Calculated properties

Compound & Symmetry & System & Functional & Remark & Volume per atom [Å3/atom] & experimental value \\
\hline
FH2Na3 & I4/mmm, tetragonal & - & PBEsol & - & 13.2 & - \\
Ba2CaSb2Sc & P-4m2, tetragonal & - & HISS & - & 35.2 & - \\
Mg2SiO4 & P-3m1 & +1.5% biaxial strain in the (0001) plane & PBEsol & - & 10.7 & unstrained Mg2SiO4 (Pnma): volume = 10.34 Å³/atom (296 K, diffraction) \\
BaGe4P4Sr & P2/m, monoclinic & - & r2SCAN+rVV10 & - & 22.6 & - \\
BaSrAsBr & R3m & - & r2SCAN & - & 36.0 & - \\
NaAgTiF6 & P312 & - & SevenNet-l3i5+D3(BJ) (machine-learned potential) & - & 14.7 & - \\
BaCdO2 & P3121, trigonal & - & LDA & - & 18.6 & BaCdO2 (Pnma): volume = 16.86 Å³/atom (diffraction) \\
Au2BaPd3 & P6/mmm, hexagonal & - & MS-B86bl & - & 20.3 & - \\
AgCuLa2 & R3m, rhombohedral & - & HSE06 & - & 30.2 & - \\
skippenite (Bi2Se2Te) & R-3m & - & r2SCAN+D3(BJ) & - & 30.8 & volume = 29.43 Å³/atom (diffraction) \\
Fe2MnPt3 & C2/m, monoclinic & - & PET-OMat-S (machine-learned potential) & not the ground state & 14.3 & - \\
MgN2Zr & R-3m, rhombohedral & biaxially strained by +1% in the (0001) plane & r2SCAN & - & 11.6 & - \\
Pb3Cl3I2Br & R3 & - & LDA & - & 32.8 & - \\
zincblende indium antimonide & - & uniaxial strain ∥ [110]: +2.4% & r2SCAN & - & 35.6 & unstrained InSb (F-43m): volume = 33.85 Å³/atom (diffraction) \\
Hg5SSeTe3 & R3m & +2% uniaxial strain along [0001] & SOGGA & - & 31.4 & - \\
MgZr2N & R-3m & - & PBEsol & - & 17.6 & - \\